Q: What does HISS give for a (010) thin film of PtAg3 intermetallic (film thickness ~8 Å, {110}-oriented with respect to the parent cubic axes, Cd in place of the outermost Ag)?
A: The calculated band-gap energy is 0.00 eV.

Task: estimate the HSE06 result for a (100) slab of tetragonal La2Pt2In intermetallic in P4/mbm (d_slab = 11.8 Å).
Answer: calculated band-gap energy 0.00 eV

Q: What does HSE06 give for monoclinic Ni4Au3In2 intermetallic in C2/m?
A: The calculated band-gap energy is 0.00 eV.

Task: estimate the HISS result for a (11-20)-oriented trigonal KMnSbI6 surface in P312 (d_slab = 11.3 Å).
Answer: calculated band-gap energy 3.13 eV

Task: estimate the WC result for a (110) slab of tetragonal InSn2Te4 (indium tin telluride) in I-42d (d_slab = 3.7 Å).
Answer: calculated band-gap energy 0.00 eV

Q: What does DD-r²SCANH give for AuAsO4 in C2/c?
A: The calculated band-gap energy is 4.47 eV.

Task: estimate the HSE06 result for tetragonal LaIrAuGa2 intermetallic in P4/nmm.
Answer: calculated band-gap energy 0.00 eV

Q: What does HSE12s+SOC give for a (001) thin film of LaIr4Ge6 (lanthanum iridium germanide) (thickness: approx. 9 Å, indexing: ordered cell, substitution: Pb for outermost Ge)?
A: The calculated band-gap energy is 0.00 eV.

Task: estimate the r2SCAN result for a (11-20) thin film of LaNiSi2 (lanthanum nickel silicide) (thickness ≈ 8 Å, indices referred to the ordered cell).
Answer: calculated band-gap energy 0.00 eV

Task: estimate the HSE06 result for the (11-20) surface of NaRhSe2 in R-3m (7.6 Å film).
Answer: calculated band-gap energy 0.92 eV

Task: estimate the PBEsol result for a (001) slab of orthorhombic ScPtGe (scandium platinum germanide) in Pnma (d_slab = 7.4 Å).
Answer: calculated band-gap energy 0.00 eV

Q: What does r²SCAN+SOC give for the (001) surface of TaRh2 in Cmcm (9.7 Å film)?
A: The calculated band-gap energy is 0.00 eV.

Q: What does HSE06 give for monoclinic ordered Sn0.5Si1.5GeC in Pm?
A: The calculated band-gap energy is 0.00 eV.

Task: estimate the HSEsol result for hexagonal DyCuAl intermetallic in P-62m.
Answer: calculated band-gap energy 0.00 eV

Task: estimate the r2SCAN result for a (110) slab of tetragonal Co2Pd2Ni intermetallic in I4mm (d_slab = 7.4 Å).
Answer: calculated band-gap energy 0.00 eV

Q: What does HSE06 give for a (010) slab of monoclinic Ti5TaN6 (titanium tantalum nitride) in C2/m (d_slab = 9.0 Å)?
A: The calculated band-gap energy is 0.00 eV.

Q: What does HSE06 give for the (10-10) surface of Y3PdZn3Ge2 in P-62m (5.9 Å film)?
A: The calculated band-gap energy is 0.00 eV.

Task: estimate the r2SCAN result for a (100) slab of orthorhombic Mg3Au2Zn2 intermetallic in Cmmm (d_slab = 10.1 Å).
Answer: calculated band-gap energy 0.00 eV

Q: What does PBEsol give for a (010) slab of monoclinic MgHg2Te3 (magnesium mercury telluride) in Cc (d_slab = 20.6 Å)?
A: The calculated band-gap energy is 0.66 eV.

Q: What does OFR2 give for tetragonal Sr2CdAg4Ga3 intermetallic in P-4m2?
A: The calculated band-gap energy is 0.00 eV.

Q: What does HSE06 give for triclinic Cd3Hg3S2Se4 in P1?
A: The calculated band-gap energy is 0.81 eV.

Q: What does HSEsol give for a (100) slab of tetragonal Zr4Ru intermetallic in I4/m (d_slab = 11.7 Å)?
A: The calculated band-gap energy is 0.00 eV.

Task: estimate the HSEsol result for a (11-20) slab of trigonal InCdTiCl6 (indium cadmium titanium chloride) in P312 (d_slab = 9.9 Å).
Answer: calculated band-gap energy 2.61 eV

Task: estimate the LDA result for a (010) slab of orthorhombic Cr5Fe3 intermetallic in Cmmm (d_slab = 3.9 Å).
Answer: calculated band-gap energy 0.00 eV

Task: estimate the r²SCAN+D3(BJ) result for Bi2Se3 in C2/m.
Answer: calculated band-gap energy 0.63 eV
In experiments on Bi2Se3 (rhombohedral tetradymite, R-3m), the band gap is 0.22 eV (10 K, luminescence).

Q: What does HSE06 give for a (110)-oriented tetragonal ordered In0.5Ga0.5As0.5Sb0.5 surface in P4mm (d_slab = 16.1 Å)?
A: The calculated band-gap energy is 0.00 eV.

Task: estimate the r2SCAN result for rhombohedral HgSiO3 in R-3c.
Answer: calculated band-gap energy 1.62 eV

Task: estimate the HSE06 result for a (110) slab of tetragonal Na2AgCl3 (sodium silver chloride) in I4/mmm (d_slab = 11.1 Å).
Answer: calculated band-gap energy 3.89 eV

Task: estimate the HSE06 result for the (11-20) surface of CaAlSiH in P3m1 (4.1 Å film).
Answer: calculated band-gap energy 0.83 eV

Task: estimate the PBEsol result for Hf3Co2PtGe3 in Amm2.
Answer: calculated band-gap energy 0.00 eV

Q: What does HSE06 give for a (110) thin film of MgPtIn intermetallic (approx. thickness 11 Å, Pb instead of the outermost In)?
A: The calculated band-gap energy is 0.00 eV.

Q: What does r2SCAN give for hexagonal Ti2TaCu6 intermetallic in P6/mmm?
A: The calculated band-gap energy is 0.00 eV.